Computed values

RbCl (rubidium chloride) in Pm-3m, (110) face, 8.2 Å thick by GGA-PBEsol → mean distance to the nearest neighbour 3.337 Å, distance between the film's outermost nuclei 5.460 Å, shortest distance between two atoms 3.323 Å
Al2In2GaP5 in Pm by GFN1-xTB (tight binding) → volume 23 Å³/atom
rhombohedral C3S, neutral O vacancy (site 5 of 9), 27 atoms per supercell by HSE → calculated widest gap near the Fermi level 3.685 eV, calculated gap between filled and empty levels 3.685 eV
MoAsBr in R3m by DFT-LDA → calculated band gap 0.4 eV
ZnTe (zinc telluride), (10-10) film, ≈11 Å thick, Te → S substitution at the outermost Te sites by GGA-PBE → electron affinity 3.9 eV
Ga3Al3P2As4 in P3m1 by GFN1-xTB (tight binding) → shear modulus (Hill average) 32.28 GPa, Young's modulus (Hill average) 82.67 GPa, elastic constant C11 111.3 GPa, elastic constant C12 45.02 GPa, elastic constant C13 31.16 GPa, elastic constant C33 128.0 GPa
Y2AlN3 in R3, neutral N vacancy (next to 1 Al and 3 Y), 24 atoms per supercell by HSE03 → calculated widest gap near the Fermi level 0.961 eV, calculated gap between filled and empty levels 0.317 eV, net spin moment of the cell 1 μB, largest spin moment on one atom 0.180 μB
half-Heusler ZrPdSn, (110) face, 6.7 Å thick by GGA-PBEsol → mean distance to the nearest neighbour 2.684 Å, distance between the film's outermost nuclei 4.724 Å, shortest distance between two atoms 2.646 Å
W3MoGeSi7 in Pmm2, neutral Si vacancy (site 4 of 5), 24 atoms per supercell by GGA-PBE → density of states within about 0.4 eV of the Fermi level 0.343 states/eV per atom
ilmenite sodium metabismuthate, Li at the Na position, site fraction 1/6 by LAK → calculated widest gap near the Fermi level 1.338 eV, calculated gap between filled and empty levels 1.338 eV; vs experimental value: undoped NaBiO3 (R-3): band gap 2.6 eV
Al2AsSb in P3m1, Sn at the Sb position, site fraction 1/9 by PET-OMAD-S+D3(BJ) (machine-learned potential) → substitution energy 1.1 eV
FeNbSe4 in Cm, sheet, layer number N = 1 by MACE-MPA-0 (machine-learned potential) (remark: doubtful: it includes the strain energy of another functional's geometry) → formation energy -0.5 eV/atom
SnZnSe2 in R3m, sheet, layer number N = 1 by DFT-LDA (remark: doubtful) → electron affinity 4.2 eV
MnFeNi6 in Fm-3m by GGA-PBEsol → density of states within about 0.4 eV of the Fermi level 0.828 states/eV per atom, spin polarisation near the Fermi level -26.23 %, largest spin moment on one atom 3.086 μB
Si3Ge3N8 in R-3m by GLLB-SC → mean electron effective mass 0.37 m_e
lautite (CuAsS) by GGA-PBE → volume 20 Å³/atom; vs experimental value: volume 19.35 Å³/atom (298 K, diffraction)
SnSiC2 in R3m by PET-OMat-S (machine-learned potential) → volume 13 Å³/atom
YCl (yttrium monochloride) in R-3m, sheet, 3 layers thick by rev-vdW-DF2 → calculated band gap 0.0 eV
Ti4C3N in R-3m, (11-20) surface, 6.0 Å film by GGA-PBEsol → mean distance to the nearest neighbour 1.996 Å, distance between the film's outermost nuclei 4.503 Å, shortest distance between two atoms 1.968 Å
Nb3Te4 in P63/m, (0001) face, 5.4 Å thick by GGA-PBEsol → mean distance to the nearest neighbour 2.719 Å, distance between the film's outermost nuclei 4.191 Å, shortest distance between two atoms 2.627 Å
Mo2SSe3 in P3m1 by PBE+D3(BJ) → lattice constant a 3.245 Å, lattice constant c 12.57 Å
Y2TaNbO8 in C2, neutral O vacancy (site 2 of 4), supercell size: 24 atoms, reference: pure elements by GGA-PBEsol → formation energy 6.0 eV
Be2SeS in P-4m2 by GW (G0W0@PBE) → calculated band gap 3.7 eV
Bi2SeSI2 in Pmc21 by DFT-LDA → volume 30 Å³/atom
elemental silicon clathrate VIII, neutral lattice vacancy (site 3 of 4), supercell size: 46 atoms, reference: pure elements by GGA-PBE (remark: doubtful) → formation energy 3.6 eV
Ni3Cu3Sn2 in Pm by WC → density of states within about 0.4 eV of the Fermi level 0.534 states/eV per atom
La2Si3O9 in P63/m, Ga substituting for Si, 1 in 6 by MACE-MPA-0 (machine-learned potential) → substitution energy 4.4 eV
TaNbW2Se8 in Pmm2, Bi at the Se position (site 3 of 4), site fraction 1/16 by DFT-LDA → density of states within about 0.4 eV of the Fermi level 0.331 states/eV per atom
PbGeS3 in P21/c, sheet, 2 layers thick by rev-vdW-DF2 → cleavage energy 0.4 J/m2
AgLiCl2 in R-3m, (10-10) face, 6.5 Å thick by HSE06@PBE → calculated smallest direct gap 2.729 eV
Nb in Im-3m, (110) surface, 14.0 Å film by GGA-PBEsol (remark: doubtful: it includes the strain energy of another functional's geometry) → surface energy 2.4 J/m2; vs experimental value: Nb (Im-3m): mean surface energy 2.1 J/m² (high temperature, near melting point)
W4Ag in I4/mmm, (110) face, 6.8 Å thick by DFT-LDA → density of states within about 0.2 eV of the Fermi level 0.959 states/eV per atom